Crystal	Symmetry	Case	Theory	Remark	Result	observed
Mo₃Hf₂C₅	R3̄m, rhombohedral	+3% biaxial strain in the (0001) plane	PET-MAD-S 1.6 (machine-learned potential)	-	energy relative to the unstrained cell 32.69 meV/atom; mean in-plane stress, positive in tension 15.59 GPa	-
HfTiCN	Pm, monoclinic	+1.6% uniaxial strain along [001], other dimensions held	DFT (r2SCAN)	-	density of states within about 0.4 eV of the Fermi level 0.294 states/eV per atom; energy relative to the unstrained cell 4.173 meV/atom; uniaxial stress, positive in tension 7.750 GPa	-
Bi₃SbTe₆	-	atomically thin sheet, +3.2% biaxial strain in its plane	DFT (PBEsol)	doubtful	hole mass (harmonic mean over directions) 0.584 m_e	-
InAl₂YN₄	P2/m, monoclinic	-	PET-MAD-S 1.6 (machine-learned potential)	-	lowest optical phonon at the zone centre (negative if imaginary) 128.9 cm⁻¹	-
cristobalite-type BAsO4	I-4	+3% biaxial strain in the (001) plane, other dimensions held	DFT (PBEsol)	-	theoretical smallest direct gap 4.684 eV	-
MoTiLi₂O₆	P4/mmm, tetragonal	-	DFT (PBE)	-	theoretical band gap 0.0 eV	-
greenockite (CdS)	-	-	DFT (PBE)	-	volume 26 Å³/atom	volume = 25.12 Å³/atom (diffraction)
GaN	-	+1% biaxial strain in the (0001) plane	HSE06@PBE	-	theoretical band gap 2.8 eV	unstrained GaN (2H, P63mc): band gap = 3.4 eV
ZnMgO₂	R3̄m, rhombohedral	-1.5% biaxial strain in the (0001) plane, other dimensions held	MACE-MPA-0 (machine-learned potential)	-	energy relative to the unstrained cell 5.578 meV/atom; mean in-plane stress, positive in tension -6.224 GPa	-
Bi₄AgCo	P2₁/c, monoclinic	-	DFT (PBE)	-	mean distance from the Bi site to its 4 nearest neighbours 2.907 Å	-
GaTlSSe	P6̄m2, hexagonal	-	PET-OMat-S+D3(BJ) (machine-learned potential)	-	elastic constant C44 7.46 GPa	-
PbGeMoO₆	P312, trigonal	-	PET-MAD-S 1.6 (machine-learned potential)	-	lowest optical phonon at the zone centre (negative if imaginary) -78.74 cm⁻¹	-
Bi₄SSe₅	-	atomically thin sheet	DFT (PBEsol)	-	mean electron effective mass 0.11 m_e	-
Sr2ZrPbO6	Fm-3m	-	DFT (PBEsol)	doubtful	hole mass (harmonic mean over directions) 1.253 m_e	-
IrAg	Cmmm	-	DFT (PBE)	-	density of states within about 0.2 eV of the Fermi level 1.080 states/eV per atom; mean Fermi velocity 3.637 10⁵ m/s	-
sodalite-type MgO	-	-	PET-OMAD-S (machine-learned potential)	-	volume 15 Å³/atom	MgO (Fm-3m): volume = 9.34 Å³/atom (diffraction)
Na₃SI	Pm3̄m, cubic	started as R32	r²SCAN+D3(BJ)	-	formation energy -1.4 eV/atom	-
TaNb₃O₈	C222, orthorhombic	-2% biaxial strain in the (100) plane	DFT (r2SCAN)	-	energy relative to the unstrained cell 8.144 meV/atom; mean in-plane stress, positive in tension -5.303 GPa	-
CrCuO₂	C2/m, monoclinic	-1% biaxial strain in the (001) plane	PW91	-	net magnetic moment 0.0 μB/atom	-
TaWCo6	P-6m2	+1.5% biaxial strain in the (0001) plane	MACE-MPA-0 (machine-learned potential)	-	volume 12 Å³/atom	-
SrHfCO	P3m1	-	DFT (PBEsol)	-	hole mass (harmonic mean over directions) 1.356 m_e	-
MoWN₂	P3̄m1, trigonal	+2% biaxial strain in the (11-20) plane	SevenNet-0 (machine-learned potential)	-	volume 11 Å³/atom	-
Pd2Ni2GeSi3	Pm	+2% biaxial strain in the (001) plane	DFT (PBEsol)	-	longest distance from Ni to its first shell of neighbours 2.905 Å; strain normal to the (001) plane -2.340 %	-
In₂PAs	P4̄m2, tetragonal	-	SevenNet-l3i5 (machine-learned potential)	-	lowest optical phonon at the zone centre (negative if imaginary) 61.88 cm⁻¹	-
NaH6TeO6F	R3	-	DFT (PBE)	-	volume 10 Å³/atom	-
NbScSr₂O₆	P4/mmm, tetragonal	-	DFT (PBE)	doubtful	mean electronic relative permittivity 5.125	-
TiTaPtZn	P4mm	-	PET-MAD-S 1.6 (machine-learned potential)	without LO-TO splitting	highest zone-center phonon frequency 256 cm-1	-
AgH₄SbO₄	P2/m, monoclinic	-	PBE+D3(BJ)	-	volume 11 Å³/atom	-
Ga₂FeS₄	-	atomically thin sheet, +2.25% biaxial strain in its plane	PBE+rVV10L	-	density of states within about 0.2 eV of the Fermi level 0.549 states/eV per atom; spin polarisation near the Fermi level -65.11 %; largest spin moment on one atom 3.368 μB	-
CdZn3O4	P3m1	+1.5% biaxial strain in the (0001) plane, other dimensions held	MACE-MPA-0 (machine-learned potential)	-	energy relative to the unstrained cell 4.507 meV/atom; mean in-plane stress, positive in tension 3.471 GPa	-
BiLiCs₂Br₆	Fm3̄m, cubic	-	LDA (VWN)	-	theoretical smallest direct gap 3.149 eV	-
Co3Fe	C2/m	-	MACE-MPA-0 (machine-learned potential)	-	volume 11 Å³/atom	-